Calculated properties

1. NiAs-type chromium monoantimonide: r²SCAN density of states N(E) averaged over approximately E_F ± 0.4 eV 0.413 states/eV per atom, degree of spin polarisation around E_F 63.47 %, largest single-site spin moment (m_max) 3.329 μ_B; vs measured: ordered moment = 2.8 μB (NiAs type, for Cr, neutron diffraction)
2. CdI2-type FeBr2 (space group P-3m1), sheet, 3 layers: r²SCAN+rVV10 work function 5.24 eV
3. GaAl2BP4 (space group #25), Si replacing B, on 1 of 4 sublattice sites: PET-MAD-S 1.6 (machine-learned potential) ΔE_sub -0.99 eV
4. Sc2Ga4YAlN8 (space group I-4m2): GGA-PBE computed E_g 1.77 eV
5. (100) Li3Ga2AlO6 surface (space group #12), film thickness 4.3 Å: HSE06@PBE computed lowest direct band-gap energy E_dir 3.923 eV
6. Li2NiIn (space group #216): GGA-PBEsol density of states N(E) averaged over approximately E_F ± 0.4 eV 0.435 states/eV per atom
7. (010) h-TiAl2 surface, film thickness 6.0 Å: SevenNet-l3i5 (machine-learned potential) surface energy σ 1.52 J/m²
8. rock-salt CsH (space group Fm-3m): GGA-PBE average high-frequency dielectric constant 3.156, polarization-averaged long-wavelength refractive index 1.777, birefringence (n_e − n_o) 0.000; vs measured: refractive index = 1.28 (at 589 nm)
9. GeSb2Te4 (GST-124) (space group #160), neutral Ge vacancy, relative to the pure elements, supercell of 28 atoms: DFT-LDA (remark: doubtful: it includes the strain energy of another functional's geometry) ΔE_f 1.37 eV
10. MoTe4Br (space group #2), 2D slab, 2-layer slab: rVV10 electron effective mass 0.36 m_e
11. C3Si2 (space group R3m), neutral Si vacancy (site 1 of 4), 40-atom cell: GGA-PBEsol mean outward relaxation of the nearest neighbours around the defect 0.118 Å, displacement d_max of the most displaced host atom 0.119 Å
12. KNa2Cl3 (space group Immm): PBE+D3 (remark: doubtful: it includes the strain energy of another functional's geometry) heat of formation -2.00 eV atom⁻¹
13. (11-20) hexagonal lanthanum oxysulphide surface (space group #164), film thickness 8.1 Å: PBE0@PBE computed E_g 4.50 eV
14. Ta3Hf4TiSi8 (space group Pmm2): rVV10 (remark: doubtful: it includes the strain energy of another functional's geometry) alloy formation enthalpy from the Pmm2 parent compounds Ta3Ti5Si8 and Ta3Hf5Si8 3.558 meV per atom
15. NaBiTi2O6 (NBT) (space group #12): PBE0 computed E_g 4.80 eV; vs measured: Na0.5Bi0.5TiO3 (alloy, R3c): optical gap = 3.03 eV (ceramic, UV-visible)
16. Al2SbP (space group Cm): GGA-PBE mass per unit volume 3.422 g/cm³, avg. NN distance r_NN 2.464 Å, unit-cell parameter a 7.163 Å, b lattice parameter 12.44 Å, lattice parameter c 7.147 Å, ∠(a, c) of the conventional cell 109.1 degrees
17. TaWMoS6 (space group #8), neutral S vacancy (site 3 of 6), cell size N_atoms = 27: optB88-vdW (remark: doubtful) density of states N(E) averaged over approximately E_F ± 0.4 eV 0.333 states/eV per atom
18. (110) Li2ZnGe surface (space group #216), film thickness 6.5 Å: PBE+D3(BJ) work function 3.90 eV
19. A15 triniobium germanide, Al replacing Ge, on 1 of 8 sublattice sites: PET-MAD-S 1.6 (machine-learned potential) ΔE_sub 0.34 eV
20. GaS (space group R-3m): r²SCAN+D3(BJ) cell volume per atom 21.7 Å³/atom; vs measured: GaS (P63/mmc): volume = 21.57 Å³/atom (diffraction)
21. D019 WCo3 (space group #194), neutral N interstitial defect, supercell of 24 atoms, under tungsten-rich conditions: MACE-MPA-0 (machine-learned potential) ΔE_f 0.75 eV
22. NbMo (space group #65): SevenNet-0 (machine-learned potential) cell volume per atom 17.0 Å³/atom
23. ZrTiVN3 (space group P-3m1): GGA-PBEsol density of states N(E) averaged over approximately E_F ± 0.4 eV 0.542 states/eV per atom
24. CdHgSeTe (space group R3m), (11-20) surface, 6.7 Å film: MACE-MPA-0 (machine-learned potential) surface energy σ 0.15 J/m²
25. As2Se3 (arsenic(III) selenide), neutral As vacancy in a sheet, supercell of 30 atoms, under arsenic-rich conditions: GGA-PBE (remark: doubtful: it includes the strain energy of another functional's geometry) ΔE_f 1.23 eV
26. (100) t-hafnium dioxide surface, film thickness 9.0 Å: PW91 E_vac − E_CBM 1.76 eV; vs measured: HfO2 (phase not stated): electron affinity = 2.7 eV
27. tetragonal monostrontium ruthenate (space group #140): GGA-PBEsol density of states N(E) averaged over approximately E_F ± 0.4 eV 0.561 states/eV per atom, degree of spin polarisation around E_F -20.44 %, largest single-site spin moment (m_max) 1.196 μ_B; vs measured: SrRuO3 (Pnma): ordered moment = 1.4 μB (for Ru, neutron powder diffraction)
28. double perovskite barium yttrium tantalate (space group #225): PET-OMat-S (machine-learned potential) cell volume per atom 15.5 Å³/atom
29. (100) TiNbGeSi3 surface (space group #5), film thickness 4.2 Å: r²SCAN density of states N(E) averaged over approximately E_F ± 0.2 eV 0.462 states/eV per atom
30. ordered W0.75Mo0.25Ge0.25Si1.75 (space group #8), neutral Mo-on-W antisite defect (site 1 of 3), relative to the pure elements, supercell of 36 atoms: rev-vdW-DF2 (remark: doubtful: it includes the strain energy of another functional's geometry) ΔE_f -0.54 eV
31. YSc2In2N5 (space group #8), neutral Sc vacancy (site 2 of 2), cell size N_atoms = 30: GGA-PBE (remark: doubtful: the moment doesn't fit the electron count, so bands are partly filled on this k-mesh) net spin magnetization integrated over the cell 1.652 μ_B, largest single-site spin moment (m_max) 0.109 μ_B
32. (111) fcc gold surface, film thickness 14.1 Å: GGA-PBEsol avg. NN distance r_NN 2.893 Å, distance between the top and bottom atomic planes of the slab 11.84 Å, smallest interatomic separation 2.886 Å